First-principles data

At the PBEsol level, RuCoZnGe (#216) shows a lattice constant a of 5.824 Å, a density of 10.02 g/cm³, a mean distance to the nearest neighbour of 2.522 Å and a mean distance from Ge to its 8 nearest neighbours of 2.522 Å.

At the PBEsol level, LaYRh2As2 (Pmm2) (2 + 2 superlattice) shows a formation energy of -1.1 eV per atom.

According to PW91, ZnCdC2O6 (R-3) (1 + 1 superlattice) has an electron effective mass of 0.75 electron masses.

According to PBE, hcp columbium (#194) has a volume of 19 Å³ per atom. In the lab, Nb (Im-3m) shows a volume of 17.98 Å³/atom (diffraction).

At the LDA level, an ultrathin sheet of molybdenum(IV) telluride (two layers, turned 180°, Te over Mo) shows an ionization energy of 5.0 eV.

According to rev-vdW-DF2, a sheet of PbSe (two layers, turned 180°, Pb over Pb) (remark: doubtful) has an electron affinity of 5.9 eV.

At the LDA level, AgCu3Ni2Al2 (Pmm2) (remark: doubtful: it includes the strain energy of another functional's geometry) shows a formation energy of -0.2 eV per atom.

At the rSCAN level, PtPdSi (#119) shows a volume of 15 Å³ per atom.